Simulation summary

Q: What does r2SCAN give for Fe3Rh4Al [P4/mmm]?
A: The V/N is 13 Å3/atom.

Q: What does PBEsol give for C1 P1 V3 [Cmcm]?
A: The V/N is 11 Å3/atom.

Task: estimate the r2SCAN result for Dy1 Fe4 Si2 [Pnnm] (NM calculation).
Answer: V/N 13 Å3/atom

Q: What does r2SCAN give for Ga2 Ge1 N4 Zn1 [I-42m]?
A: The V/N is 11 Å3/atom.

Task: estimate the r2SCAN result for C2 S1 Ti3 [P63/mmc].
Answer: V/N 12 Å3/atom

Q: What does HSE06 give for O1 Sr2 Te1 [P4/nmm]?
A: The V/N is 31 Å3/atom.

Task: estimate the r2SCAN+rVV10 result for anti-K2NiF4-type Ba4Bi2O.
Answer: V/N 37 Å3/atom

Task: estimate the r2SCAN result for Ba3 Ga1 Ge3 [Imm2].
Answer: V/N 31 Å3/atom

Q: What does r2SCAN+rVV10 give for Au1 O2 Pd1 [P2/m]?
A: The V/N is 13 Å3/atom.

Task: estimate the r2SCAN+rVV10 result for BeCdGe2As4 [I-4].
Answer: V/N 22 Å3/atom

Q: What does r2SCAN+rVV10 give for Nb4 Ni1 S8 [P63/mmc]?
A: The V/N is 18 Å3/atom.

Q: What does r2SCAN+rVV10 give for Cu1 In3 P2 Te2 [P-4m2]?
A: The V/N is 28 Å3/atom.

Measurements on RuAs2 (Pnnm) find a volume of 16.61 Å³/atom (diffraction).
Q: What does r2SCAN give for marcasite-type ruthenium diarsenide [Pnnm]?
A: The V/N is 17 Å3/atom.

In experiments on PrOs2 (Fd-3m), the volume is 18.75 Å³/atom (diffraction).
Task: estimate the PBEsol result for cubic Laves phase PrOs2.
Answer: V/N 19 Å3/atom

Q: What does r2SCAN give for Co4 Fe1 Mn5 [P4/mmm]?
A: The V/N is 12 Å3/atom.

Q: What does r2SCAN give for phosphorus nitride imide [P212121]?
A: The V/N is 10 Å3/atom.

Q: What does r2SCAN give for Al3 Mn1 Pd4 [R-3m]?
A: The V/N is 14 Å3/atom.

Task: estimate the r2SCAN result for In5 La1 [Immm].
Answer: V/N 27 Å3/atom

Q: What does r2SCAN give for Al1 Co3 Mn2 [P-3m1]?
A: The V/N is 11 Å3/atom.

Task: estimate the r2SCAN result for chalcopyrite BeSnN2.
Answer: V/N 11 Å3/atom

Q: What does r2SCAN give for Sb4 V5 [I4/m]?
A: The V/N is 20 Å3/atom.

Q: What does r2SCAN give for Mg2TaN3 [C2/c]?
A: The V/N is 12 Å3/atom.

In the lab, HfO2 (P21/c) shows a volume of 11.53 Å³/atom (diffraction).
Task: estimate the r2SCAN+rVV10 result for hafnium(IV) oxide [P42/nmc].
Answer: V/N 11 Å3/atom

In experiments on SrCl2 (Fm-3m), the volume is 28.23 Å³/atom (diffraction).
Task: estimate the r2SCAN result for fluorite-type SrCl2 [Fm-3m].
Answer: V/N 29 Å3/atom

Task: estimate the r2SCAN result for Co3 Pt5 [Cmmm].
Answer: V/N 14 Å3/atom

Task: estimate the r2SCAN result for B2 ScMg [Pm-3m].
Answer: V/N 23 Å3/atom

Q: What does r2SCAN give for protactinium mononitride [Fm-3m]?
A: The V/N is 15 Å3/atom.

Q: What does r2SCAN give for strontium disulfide [I4/mcm]?
A: The V/N is 24 Å3/atom.

When KC4H4O5N2SF·H2O (P-1) is measured, the volume is 10.62 Å³/atom (diffraction).
Task: estimate the HSE06+D3 result for KC4H4O5N2SF·H2O [P-1].
Answer: V/N 10 Å3/atom

Task: estimate the r2SCAN result for K3 O6 Sb2 Y1 [P-3m1].
Answer: V/N 19 Å3/atom

In the lab, Cs3 F6 Tl1 (I4/mmm) shows a volume of 22.22 Å³/atom (diffraction).
Q: What does r2SCAN give for Cs3 F6 Tl1 [I4/mmm]?
A: The V/N is 24 Å3/atom.

Q: What does r2SCAN give for Nb3Ga2C [P4132]?
A: The V/N is 15 Å3/atom.